{"formula": "V3Mo5", "sg": "Im-3m", "xc": "r2SCAN", "intrinsic resistivity at 300 K [uOhm cm]": 5.3}
{"formula": "Ca3PdAg2", "sg": "P4/mmm", "xc": "PBEsol", "intrinsic resistivity at 300 K [uOhm cm]": 12.0}
{"formula": "BaCu2BP", "sg": "I4mm", "xc": "r2SCAN", "intrinsic resistivity at 300 K [uOhm cm]": 60.2}
{"formula": "Sc2PdCuAl4", "sg": "Amm2", "case": "on the lattice of Y2PdCuAl4", "xc": "r2SCAN", "intrinsic resistivity at 300 K [uOhm cm]": 30.1}
{"formula": "BaCaCuAg", "sg": "Amm2", "xc": "PBEsol", "intrinsic resistivity at 300 K [uOhm cm]": 25.4}
{"formula": "ZrNiSi2", "sg": "P4/nmm", "xc": "PBEsol", "intrinsic resistivity at 300 K [uOhm cm]": 23.3}
{"formula": "TiTaSi2", "sg": "Pmc21", "xc": "r2SCAN", "intrinsic resistivity at 300 K [uOhm cm]": 32.7}
{"formula": "HfPtZn4", "sg": "P6/mmm", "xc": "PBEsol", "intrinsic resistivity at 300 K [uOhm cm]": 16.4}
{"formula": "InAl5", "sg": "P4/mmm", "xc": "PBEsol", "intrinsic resistivity at 300 K [uOhm cm]": 4.4}
{"formula": "YPd4Ag", "sg": "F-43m", "xc": "r2SCAN", "intrinsic resistivity at 300 K [uOhm cm]": 29.4}
{"formula": "MgTaAu2", "sg": "P4/mmm", "case": "on the lattice of MgTaIr2", "xc": "r2SCAN", "intrinsic resistivity at 300 K [uOhm cm]": 14.3}
{"formula": "VRh2Ir", "sg": "Ama2", "xc": "r2SCAN", "intrinsic resistivity at 300 K [uOhm cm]": 12.6}
{"formula": "PtNiSi", "sg": "P42/mmc", "xc": "PBEsol", "intrinsic resistivity at 300 K [uOhm cm]": 7.7, "measured": "PtNiSi (P-62m): resistivity 273 μΩ cm (polycrystal, 300 K, four-probe)"}
{"formula": "Li5Cu3", "sg": "P4/mmm", "xc": "PBEsol", "intrinsic resistivity at 300 K [uOhm cm]": 8.2}
{"formula": "HfTi3Ga2N2", "sg": "P3m1", "xc": "r2SCAN", "intrinsic resistivity at 300 K [uOhm cm]": 26.8}
{"formula": "WRh7", "sg": "Fm-3m", "xc": "r2SCAN", "intrinsic resistivity at 300 K [uOhm cm]": 8.5}
{"formula": "YCu3P", "sg": "I4mm", "xc": "PBEsol", "intrinsic resistivity at 300 K [uOhm cm]": 14.2}
{"formula": "ScZrTe", "sg": "P4/nmm", "xc": "PBEsol", "intrinsic resistivity at 300 K [uOhm cm]": 30.2}
{"formula": "Mg2ZnSi", "sg": "Amm2", "xc": "PBEsol", "intrinsic resistivity at 300 K [uOhm cm]": 9.5}
{"formula": "MoNbV4", "sg": "F-43m", "xc": "r2SCAN", "intrinsic resistivity at 300 K [uOhm cm]": 15.8}
{"formula": "TaMo2N3", "sg": "R32", "xc": "r2SCAN", "intrinsic resistivity at 300 K [uOhm cm]": 33.1}
{"formula": "RhCu2Al4", "sg": "Cmmm", "xc": "PBEsol", "intrinsic resistivity at 300 K [uOhm cm]": 7.9}
{"formula": "V2InN", "sg": "R-3m", "xc": "PBEsol", "intrinsic resistivity at 300 K [uOhm cm]": 29.4}
{"formula": "Ta2IrAl3", "sg": "P63/mmc", "xc": "PBEsol", "intrinsic resistivity at 300 K [uOhm cm]": 48.9}
{"formula": "Ti2MoCu", "sg": "P4/mmm", "xc": "r2SCAN", "intrinsic resistivity at 300 K [uOhm cm]": 31.7}
{"formula": "Ta3TiW4", "sg": "P4/mmm", "xc": "PBEsol", "intrinsic resistivity at 300 K [uOhm cm]": 11.3}
{"formula": "SrZn2AlSi", "sg": "Imm2", "case": "on the lattice of CaZn2AlSi", "xc": "PBEsol", "intrinsic resistivity at 300 K [uOhm cm]": 11.3}
{"formula": "MgAl", "sg": "Pmmm", "xc": "PBEsol", "intrinsic resistivity at 300 K [uOhm cm]": 4.4, "measured": "MgAl (phase not stated): resistivity 38 μΩ cm"}
{"formula": "Pt2CuSi", "sg": "P4/mmm", "xc": "PBEsol", "intrinsic resistivity at 300 K [uOhm cm]": 16.4}
{"formula": "TaWTiC3", "sg": "R3", "xc": "PBEsol", "remark": "doubtful", "intrinsic resistivity at 300 K [uOhm cm]": 106.8}
{"formula": "TaWNb2P4", "sg": "Fmm2", "xc": "r2SCAN", "intrinsic resistivity at 300 K [uOhm cm]": 20.2}
{"formula": "Ta3TiVN5", "sg": "P3m1", "xc": "r2SCAN", "intrinsic resistivity at 300 K [uOhm cm]": 40.4}